At the DFT (LDA) level, TiSnPtS6 [P3m1] (on the lattice of ZrSnPtS6) shows a calculated smallest valence-to-conduction band gap at the same k-point of 0.347 eV. At the GW (G0W0@r2SCAN) level, MgPbZn4Te6 [P3m1] shows a calculated smallest valence-to-conduction band gap at the same k-point of 1.969 eV. According to DFT-HSE06, Sn2GeS6 [R-3] (on the lattice of Sn2GeSe6) has a calculated smallest valence-to-conduction band gap at the same k-point of 2.065 eV. According to PBE0, thiourea [Pmc2_1] has a calculated smallest valence-to-conduction band gap at the same k-point of 5.349 eV. According to sX-LDA, TiSi3C4 [Amm2] has a calculated smallest valence-to-conduction band gap at the same k-point of 2.275 eV. According to M08-SO, Mg2Zn3S4Te [R3m] has a calculated smallest valence-to-conduction band gap at the same k-point of 2.877 eV and a median of the optical transition energies of 8.797 eV. At the B3LYP level, chalcopyrite copper aluminum telluride ((001) plane strained biaxially by -3%) shows a calculated smallest valence-to-conduction band gap at the same k-point of 2.588 eV. In the lab, unstrained CuAlTe2 (I-42d) shows a band gap of 2.06 eV. According to GFN1-xTB (tight binding), GaAlB6N8 [Pmm2] (at 1 GPa) has a calculated smallest valence-to-conduction band gap at the same k-point of 1.522 eV. At the DD-PBE0 level, Sr2TeCl2 [R-3m] (on the lattice of Sr2TeBr2) shows a calculated smallest valence-to-conduction band gap at the same k-point of 4.745 eV. According to DFT-r2SCAN, Ba2Cd4Si3GeO14 [Pm] has a calculated smallest valence-to-conduction band gap at the same k-point of 3.050 eV. At the DFT-PBEsol level, In2Al3PAs4 [Imm2] ((001) plane strained biaxially by +3%) shows a calculated smallest valence-to-conduction band gap at the same k-point of 0.914 eV. At the SCAN+rVV10 level, carbon dioxide [Pnma] (Pna2_1 starting structure) shows a calculated smallest valence-to-conduction band gap at the same k-point of 7.285 eV. According to v2-sregTM, C10H4N4S4 [P2_1/c] has a calculated smallest valence-to-conduction band gap at the same k-point of 1.869 eV. Experiment gives it an optical gap of 2.61 eV (powder, diffuse reflectance). According to GW (G0W0@r2SCAN), Cd6S2Se3Te [Cm] (+1.6% biaxial strain parallel to (001), zero out-of-plane strain) has a calculated smallest valence-to-conduction band gap at the same k-point of 1.252 eV. According to HISS, Ba2UZnO6 [Fm-3m] (+3% biaxial strain in the (001) plane) has a calculated smallest valence-to-conduction band gap at the same k-point of 4.437 eV. According to LDA (VWN), AuS [P21/c] has a calculated smallest valence-to-conduction band gap at the same k-point of 0.497 eV.